r²SCAN gives U3P3S [C2] a density of 9.58 g/cm³, an energy above competing phases of 3 meV/atom, a cohesive energy of 5.61 eV/atom and a states at Fermi level of 0.51 per eV per atom. GGA-PBE predicts that As5O6F3 [R3] has a net moment of 0.0 μB per atom. r²SCAN predicts that W7Al [P4/mmm] has a density of 17.31 g/cm³, a cohesive energy of 7.36 eV/atom and a states at Fermi level of 0.528 per eV per atom. GGA-PBEsol gives Cr2N [P-3m1] a density of 6.86 g/cm³ and a states at Fermi level of 0.97 per eV per atom. When Cr2N (hexagonal, P-31m) is measured, the density is 6.51 g/cm³ (theoretical density). GGA-PBE gives cubic Laves phase YNi2 a shear modulus of 47.3 GPa and a Young's modulus of 125 GPa. HSE gives Er(OH)2Cl [P21/m] (remark: 4f levels left out) a calculated band gap of 6.2 eV. r2SCAN+rVV10 predicts that Ca3C6ICl5 [R3m] has an energy of formation of -1.6 eV per atom. GGA-PBEsol gives Ti3AuN [Pm-3m] an energy of formation of -1.1 eV per atom. r2SCAN linear response predicts that Cs2MnSnCl6 [Fm-3m] (transition: Néel) has a Curie-Weiss temperature by linear response of -20 K and a magnon bandwidth by linear response of 2 meV. HSE predicts that RbHg2F3 [P4/mmm] has a calculated least direct gap of 2.90 eV, a density of 6.74 g/cm³ and an energy above competing phases of 143 meV/atom. r²SCAN gives U5Ir3C [P63/mcm] a volume of 20 Å³ per atom. r²SCAN gives CaCo4As3 [P4/mmm] a bulk modulus of 104 GPa. r²SCAN predicts that C14 TaMn2 has a volume of 14 Å³ per atom. Experiment gives it a volume of 13.26 Å³/atom (diffraction). r²SCAN gives Ba5O(O2)3(OH)2 [P1] a density of 5.41 g/cm³, an energy above competing phases of 22 meV/atom and a cohesive energy of 4.63 eV/atom. r²SCAN predicts that Sr2MnFeO5 [P4/mmm] has a volume of 13 Å³ per atom. r²SCAN gives Ca3Mn4O8 [C2] a net moment of 0.0 μB per atom. r2SCAN+U gives NbVF6 [R-3] a volume of 14 Å³ per atom. r²SCAN predicts that NaTiH4 [P4/mmm] has a net moment of 0.0 μB per atom. r2SCAN+U predicts that CsKVF7 [P21/m] has a mass that the first step gives off as F2 of 5.3 %. r²SCAN predicts that Fe4Pt9Au3 [P4/mmm] has a density of 17.69 g/cm³, an energy above competing phases of 26 meV/atom, a cohesive energy of 5.23 eV/atom and a states at Fermi level of 0.57 per eV per atom. r²SCAN gives LiRh2B2 [Fddd] a volume of 13 Å³ per atom. r2SCAN+rVV10 gives Bi2SeS2 [Pnma] a density of 7.00 g/cm³, an energy above competing phases of 13 meV/atom and a cohesive energy of 3.23 eV/atom. r2SCAN+U+rVV10 gives SrMn2O4 [P-1] an energy of formation of -2.4 eV per atom. HSE gives RbSrTiNbO6 [Pm] a calculated band gap of 3.5 eV.